Calculated properties

When hexagonal La3ZnAl3Si2 in P-62m, no. 189 is calculated with HSE06 hybrid DFT, the calculated band gap is 0.00 eV.
We ran PET-OMat-S (machine-learned potential) on D022 NbPd3 (-0.5% (110) biaxial strain) and found that its lowest optical phonon at the zone centre (negative if imaginary) is 147.4 cm⁻¹.
We ran GLLB-SC on tetragonal GaAl2N3 in I4/mmm, no. 139 and found that its calculated smallest direct gap is 5.016 eV. Measurements on GaAl2N3 (alloy, P63mc) find a band gap of 4.87 eV (film, optical transmittance and reflectance).
We ran DFT (PBEsol) on Mg2Cd5S7 in R3m and found that its formation energy is -0.86 eV per atom.
We ran PET-OMat-S (machine-learned potential) on tetragonal LaCo2SiAs in I4mm, no. 107 (remark: without LO-TO splitting) and found that its highest zone-center phonon is 365 cm⁻¹.
We ran TPSS on tetragonal TaMoN in P4/nmm, no. 129 and found that its density of states within about 0.2 eV of the Fermi level is 0.265 states/eV per atom.
We ran r2SCAN meta-GGA on FeB-type TiSi in Pnma (+3.38% shear strain between [100] and [010]) (remark: without LO-TO splitting) and found that its highest zone-center phonon is 470 cm⁻¹.
We ran DFT (PBEsol) on tetragonal LuTa2Ge2 in I4/mmm, no. 139 (remark: without LO-TO splitting) and found that its highest zone-center phonon is 305 cm⁻¹.
We ran CHGNet 0.3.0 (machine-learned potential) on orthorhombic LiGaSeS in I212121, no. 24 (+1.5% biaxial strain parallel to (001), zero out-of-plane strain) and found that its energy relative to the unstrained cell is 1.960 meV/atom and its mean in-plane stress, positive in tension is 0.934 GPa.
When cubic Y3GaN in Pm-3m, no. 221 is calculated with SevenNet-0 (machine-learned potential) (remark: without LO-TO splitting), the highest zone-center phonon is 296 cm⁻¹.
We ran DFT (PBEsol) on RhPtNi2Ge2 in P4mm and found that its elastic constant C33 is 347.3 GPa, its elastic constant C44 is 54.68 GPa, its Drude plasma energy (mean over directions) is 3.618 eV, its Drude plasma energy (in the basal plane) is 3.664 eV, its Drude plasma energy (along c) is 3.525 eV and its resistivity times mean free path, ρλ (mean over directions) is 16.17 10⁻¹⁶ Ω m².
We ran r2SCAN meta-GGA on rhombohedral NaPbSeI in R3m, no. 160 and found that its electron effective mass is 0.48 electron masses.
We ran DFT-LDA on tetragonal BSi2P in I-42d, no. 122 and found that its calculated band gap is 0.29 eV.
We ran r2SCAN+D3(BJ) on tetragonal RuGa2 in P4/mmm, no. 123 and found that its volume is 16.5 Å³ per atom.
When In2AlGaSbAs3 in Cm is calculated with r2SCAN meta-GGA (remark: without LO-TO splitting), the highest zone-center phonon is 331 cm⁻¹.
We ran HSE06 hybrid DFT on FeGaSn in F-43m (remark: not the ground state; doubtful) and found that its calculated band gap is 0.00 eV.